Within PBEsol on HSE06 bands + SOC, gallium(III) oxide in R3m is found to have a directionally averaged electron mobility at 300 K of 211.2 cm² V⁻¹ s⁻¹, an electron mobility (⊥ c, 300 K) of 220.7 cm² V⁻¹ s⁻¹, a μ$_{n}$ (∥ c, T = 300 K) of 192.3 cm² V⁻¹ s⁻¹, an electron mobility (strain-plane average, 300 K) of 220.7 cm² V⁻¹ s⁻¹ and a μ$_{n}$ (300 K, normal to strain plane) of 192.3 cm² V⁻¹ s⁻¹. Experiment gives Ga2O3 (β) an electron mobility of 184 cm²/(V s) (298 K, Hall mobility, highest reported). Experiment gives Ga2O3 (β, C2/m) an electron mobility of 150 cm²/(V s) and an electron mobility of 152 cm²/(V s) (single crystal, Hall mobility, n-type, highest value among Czochralski-grown crystals).
BN in F-43m (+1.2% uniaxial strain along [111]) was studied in PBEsol on HSE06 bands + SOC, where its directionally averaged electron mobility at 300 K equals 1121 cm² V⁻¹ s⁻¹, its electron mobility parallel to the applied stress at 300 K equals 1043 cm² V⁻¹ s⁻¹, its average electron mobility perpendicular to the stress at 300 K equals 1160 cm² V⁻¹ s⁻¹, its isotropically averaged hole mobility (T = 300 K) equals 351.7 cm² V⁻¹ s⁻¹, its longitudinal hole mobility μ$_{h}$ (along the stress, T = 300 K) equals 221.5 cm² V⁻¹ s⁻¹ and its mean hole mobility transverse to the applied stress at 300 K equals 416.7 cm² V⁻¹ s⁻¹. Experimentally, BN (cubic, F-43m) has a hole mobility of 500 cm²/(V s) (5e+18 carriers per cm³, Hall mobility, p-type). Experimentally, unstrained BN (F-43m) has an electron mobility of 825 cm²/(V s) (295 K, Hall mobility, Hall effect).